Computed values

NaBrF (I4/mmm) by r2SCAN-L => me* 0.85 m₀
triclinic C8H6O4S2W (No. 2), P = 2 GPa by HSE06+D3 => maximum first-shell bond length around oxygen 1.148 angstrom, volumetric strain -13.24 %
tetragonal Al4AuGa2La (No. 123) by PBEsol+D3 => ΔEf -0.5 eV/atom
orthorhombic Au2BaHfS4 (No. 23), constrained to the BaAu2HfSe4 lattice by r2SCAN meta-GGA => calculated band gap 1.8 eV
orthorhombic BrF2I3Rb2 (No. 25) by r2SCAN meta-GGA => volume 34 Å³ per atom
Ru3Ge (Fm-3m), on the lattice of Co3Ge by r2SCAN meta-GGA => mean NN distance 2.447 angstrom, mean distance between the ruthenium site and the 8 closest atoms 2.447 angstrom
tetragonal Hf3NiRh4 (No. 123) by DFT-LDA (remark: doubtful: the average over energy may be far from the value at the Fermi level itself, and can even change the other way) => N(E) within ~0.2 eV of EF 0.424 states/eV per atom
monoclinic InN5Sc2Y2 (No. 5) by AM05 => energy relative to the Imm2 ordering -5.674 meV/atom
monoclinic Al2Li2Se3Te (No. 6) by rev-vdW-DF2 => crystallographic density Dx 3.959 g/cc, mean NN distance 2.451 angstrom, unit-cell parameter a 7.027 angstrom, b 3.835 angstrom, cell length c 7.092 angstrom, angle between the a and c axes of the conventional cell 108.4 deg
Ba2TlSbO6 (R-3) by r2SCAN meta-GGA => lowest zone-centre optic mode frequency (negative when imaginary) 36.80 1/cm
cubic GaNb4S8 (No. 216), P = 8 GPa by DFT (PBEsol) => volume 17 Å³ per atom; vs experiment: GaNb4S8 (F-43m) at ambient pressure: volume = 19.14 Å³/atom (293 K, diffraction)
trigonal Ge2Pt2Zn (No. 164) by HISS+SOC => volume 17 Å³ per atom
Co2VSi2 (I4/mmm), on the lattice of Co2ZrSi2 by DFT (PBEsol) => N(E) within ~0.2 eV of EF 0.981 states/eV per atom, spin polarization ratio near the Fermi energy 34.27 %, shear modulus (VRH average) 54.54 GPa, Young's modulus (Voigt–Reuss–Hill average) 140.0 GPa, elastic constant C11 168.2 GPa, elastic constant C12 24.52 GPa
trigonal Ag7Ga2 (No. 164) by MS0 => calculated band gap 0.0 eV
rhombohedral AuCl6Ta (No. 148) by SevenNet-0 (machine-learned potential) (remark: without LO-TO splitting) => highest Γ-point phonon frequency 359 1/cm
orthorhombic Ba3MgSr5 (No. 44), biaxial ε∥ = -0.75%, (010) plane by DFT (PBEsol) => calculated band gap 0.0 eV